1. MoSSe (space group P-6m2), +0.8% biaxial strain in the (0001) plane: GFN1-xTB (tight binding) (remark: doubtful: it relaxed to a cell whose proportions differ from the given one's by over 8%) theoretical E_gap 0.4 eV [measured: MoSSe (P3m1): band gap 1.96 eV (film, 1 layer, 13 K, scanning tunnelling spectroscopy)]